At the vdW-DF2 level, KAgH$_{2}$F$_{4}$ [I422] (remark: without LO-TO splitting) shows a highest-frequency Γ mode without LO–TO splitting of 1302 cm^-1. At the HSEsol level, Ca3GaO [Pm-3m] (-0.8% biaxial strain in the (001) plane) (remark: without LO-TO splitting) shows a highest-frequency Γ mode without LO–TO splitting of 321 cm^-1. At the PET-MAD-S 1.6 (machine-learned potential) level, BaMgPd$_{2}$Al$_{2}$ [P$\bar{3}$m1] (remark: without LO-TO splitting) shows a highest-frequency Γ mode without LO–TO splitting of 305 cm^-1. At the PBEsol level, Ba4P2O [Cmce] (remark: without LO-TO splitting) shows a highest-frequency Γ mode without LO–TO splitting of 385 cm^-1. At the MACE-MPA-0 (machine-learned potential) level, CaZn$_{2}$O$_{3}$ [Immm] (remark: without LO-TO splitting) shows a highest-frequency Γ mode without LO–TO splitting of 578 cm^-1. Experiment gives unstrained SrCO3 (Pnma) a highest zone-centre phonon of 1546 cm⁻¹ (298 K, Raman spectroscopy). According to BEEF-vdW, SrCO$_{3}$ [R3m] (ε_[1$\bar{1}$00] = -1%, uniaxial) (remark: without LO-TO splitting) has a highest-frequency Γ mode without LO–TO splitting of 1398 cm^-1. At the HSE06 level, Ca$_{4}$Cd [I4/m] (remark: without LO-TO splitting) shows a highest-frequency Γ mode without LO–TO splitting of 161 cm^-1. At the HSE06 level, YTaN$_{2}$ [P6$_{3}$/mmc] (remark: without LO-TO splitting) shows a highest-frequency Γ mode without LO–TO splitting of 693 cm^-1. At the PBEsol level, Ca3IrAl3Si2 [P-62m] (remark: without LO-TO splitting) shows a highest-frequency Γ mode without LO–TO splitting of 348 cm^-1. At the PET-OMAD-S (machine-learned potential) level, Cs$_{2}$NaIrCl$_{6}$ [P$\bar{3}$m1] (remark: without LO-TO splitting) shows a highest-frequency Γ mode without LO–TO splitting of 315 cm^-1. According to r²SCAN+D3(BJ), Hf$_{2}$SSe$_{2}$Te [P3m1] (ε_[11$\bar{2}$0] = -0.75%, uniaxial) (remark: without LO-TO splitting) has a highest-frequency Γ mode without LO–TO splitting of 298 cm^-1. At the r²SCAN+D3(BJ) level, HfSnSe$_{4}$ [C2/m] (remark: without LO-TO splitting) shows a highest-frequency Γ mode without LO–TO splitting of 236 cm^-1. At the PET-OMAD-S+D3(BJ) (machine-learned potential) level, HgF$_{2}$ [Pnma] (ε_[100] = +3%, uniaxial) (remark: without LO-TO splitting) shows a highest-frequency Γ mode without LO–TO splitting of 380 cm^-1. According to r²SCAN+D3(BJ), Mo3SnS7Te [P3m1] (+0.5% uniaxial strain along [1-100]) (remark: without LO-TO splitting) has a highest-frequency Γ mode without LO–TO splitting of 447 cm^-1. At the r²SCAN+rVV10 level, PbO [Pnma] (1 GPa) (remark: without LO-TO splitting) shows a highest-frequency Γ mode without LO–TO splitting of 533 cm^-1. At the HSE06 level, ScPtNiGa [P$\bar{6}$m2] (remark: without LO-TO splitting) shows a highest-frequency Γ mode without LO–TO splitting of 257 cm^-1.